Calculated properties

LiLuF4 [I41/a]; DFT (PBEsol); median of the optical transition energies 12.33 eV
Tl2SnH5F [I4mm, No. 107]; SCAN; average electron effective mass 0.44 m0
LiFeI4 [P2/m, No. 10], spins ferromagnetic; r2SCAN+rVV10 (remark: doubtful: the gap is so narrow that the bands may be crossed or inverted); calculated band gap 0.1 eV
Sn2TaSe4Te2 [P3m1, No. 156]; HSE06 hybrid DFT; calculated band gap 0.0 eV
Sc8AsPBi6 [Immm, No. 71], +1% biaxial strain in the (100) plane; r2SCAN meta-GGA; atomic volume 26 Å3/atom
CsRbAgSb [P2_1/m, No. 11]; HSE06 hybrid DFT; calculated lowest direct bandgap 1.754 eV
Rb2MgCl2Br2 [I4/mmm]; r2SCAN+SOC; calculated lowest direct bandgap 5.139 eV
BaZrV2O8 [P-3m1, No. 164]; DFT (PBEsol); median of the optical transition energies 6.756 eV
In5C3As [P6_3mc, No. 186]; SevenNet-0 (machine-learned potential); atomic volume 19 Å3/atom
CoNi2Sn3 [P-3m1, No. 164]; PET-OMat-S (machine-learned potential); min. optical phonon freq. at Γ (imag. as negative) -34.33 cm⁻¹
FeCoNi2B4 [Pm, No. 6]; DFT-LDA; density of states within about 0.2 eV of the Fermi energy 0.432 states/eV per atom
TaPd5Zn4 [P4/mmm, No. 123]; DFT (PBEsol); elastic constant C33 213.7 GPa; elastic constant C44 100.4 GPa; Poisson's ratio (Hill) 0.322; longitudinal wave speed cL in a polycrystal 4.885 km/s; transverse sound velocity vt of the polycrystalline aggregate 2.505 km/s; ΘD (elastic) 345.5 K
Cu5PO4Te [P4/nmm]; DFT (PBEsol); average electron effective mass 0.25 m0
SnPdTe3Se [P3m1], -0.75% biaxial strain in the (0001) plane; r2SCAN meta-GGA; density of states within about 0.2 eV of the Fermi energy 0.383 states/eV per atom; elastic strain energy 0.812 meV/atom; mean in-plane stress σ∥ (positive = tensile) -0.677 GPa
TaNi5 [P4/mmm, No. 123]; DFT (PBEsol); density of states within about 0.2 eV of the Fermi energy 0.955 states/eV per atom; DOS spin polarization near EF -37.54 %; maximum local spin moment 0.446 μB
Au5Co [Cmmm, No. 65], on the lattice of Ir5Co; DFT (PBEsol); calculated band gap 0.0 eV
CdSiO3 (cadmium metasilicate) [P2_1/c, No. 14], +2% uniaxial strain along [010]; HSEsol; calculated band gap 4.3 eV; vs experimental value: unstrained CdSiO3 (P21/c): band gap 5.1 eV (powder, 10 K, synchrotron UV-VUV luminescence excitation edge)
Pd3Co2 [Cmmm, No. 65], spins parallel; DFT-LDA; atomic volume 13 Å3/atom
RhSn [C2/m, No. 12]; BEEF-vdW; atomic volume 18 Å3/atom; vs experimental value: RhSn (P213): volume 16.90 Å³/atom (diffraction)
Y3RhAgPdGa3 [P-6], -0.75% uniaxial strain along [11-20]; r2SCAN meta-GGA; mean transverse normal strain 0.322 %
Sr2RuPbO6 [P4/mmm, No. 123]; SevenNet-l3i5 (machine-learned potential); G_Hill 55.75 GPa; polycrystalline Young's modulus (Hill) 145.2 GPa; elastic constant C11 248.0 GPa; elastic constant C12 69.64 GPa; elastic constant C13 62.59 GPa; elastic constant C33 219.0 GPa
HfMn2Ni9 [P4/mmm, No. 123], +1.5% uniaxial strain along [100], other dimensions held; r2SCAN meta-GGA; density of states within about 0.4 eV of the Fermi energy 0.599 states/eV per atom; DOS spin polarization near EF -28.27 %; maximum local spin moment 3.729 μB; elastic strain energy 2.120 meV/atom; axial stress under uniaxial loading (tensile positive) 3.745 GPa
Y3SiN [Cmcm, No. 63], +1% biaxial strain in the (001) plane; SG4; density of states within about 0.2 eV of the Fermi energy 0.913 states/eV per atom
IrPdNi4Ge4Si2 [I4mm], +2.4% biaxial strain in the (100) plane; MACE-MPA-0 (machine-learned potential); elastic strain energy 8.147 meV/atom; mean in-plane stress σ∥ (positive = tensile) 3.794 GPa
C5H10N2O6 [P2_1, No. 4]; r2SCAN+D3(BJ) (remark: doubtful: two programs disagree under rVV10); lattice parameter along the a axis 6.503 Å; vs experimental value: a = 6.641, b = 6.916, c = 9.05 Å (80 K, X-ray diffraction, on the paper's own axes)
Al2Se3S2 [Cm, No. 8]; r2SCAN+D3(BJ); formation enthalpy -0.7 eV per atom
Ni3ZnO7 [R-3, No. 148], +2% biaxial strain in the (0001) plane; PET-MAD-S 1.6 (machine-learned potential); atomic volume 10 Å3/atom
RbNa2P [R3m, No. 160]; r2SCAN meta-GGA; formation enthalpy -0.4 eV per atom
Co4NiCu5 [Cm, No. 8], +2.4% biaxial strain in the (100) plane; EAM (force field); atomic volume 12 Å3/atom
PbB2ZrO6 [R-3]; r2SCAN meta-GGA; calculated band gap 4.5 eV
As4Te3 [R-3m], +0.8% biaxial strain in the (0001) plane; DFT (PBEsol); density of states within about 0.2 eV of the Fermi energy 0.108 states/eV per atom; elastic strain energy 1.028 meV/atom; mean in-plane stress σ∥ (positive = tensile) 0.830 GPa
MgTl2CdF6 [P4/mmm, No. 123], at 3 GPa; GLLB-SC; hole effective mass (harmonic mean over directions) 1.992 m0